Task: estimate the r2SCAN+rVV10 result for KLiAl2Cl8 (space group R-3, #148).
Answer: electron mass (in the ab plane) 0.43 m_e and electron mass (along c) 0.47 m_e

Task: estimate the r2SCAN result for Os4Al13 (space group C2/m, #12).
Answer: elastic constant (C46) -14.5 GPa

As measured, CaCuF4 (I4/mcm) has a volume of 12.43 Å³/atom (diffraction).
Task: estimate the r2SCAN result for CaCuF4 (space group Cmc21, #36).
Answer: volume 12.9 Å³/atom

Q: What does r2SCAN give for ZrPt2Ag (space group I4/mmm, #139)?
A: The volume is 16.8 Å³/atom.

Q: What does r2SCAN give for HfCo6Zn6 (space group Immm, #71)?
A: The magnetisation is 0.65 T and the spin polarisation at Fermi level is 24 %.

Q: What does r2SCAN give for Cs4CaZn3F12 (space group R-3m, #166)?
A: The energy above hull is 0.0 meV/atom, the cohesive energy is 4.03 eV/atom and the density is 4.84 g/cm³.

Q: What does r2SCAN give for Y2CoNi3P4 (space group P-4m2, #115)?
A: The states at the Fermi level is 0.20 per eV per atom.

Task: estimate the r2SCAN result for Ta2CoNi6 (space group C2/m, #12).
Answer: states at Fermi level with spin-orbit coupling 0.72 per eV per atom and cohesive energy with spin-orbit coupling 5.40 eV/atom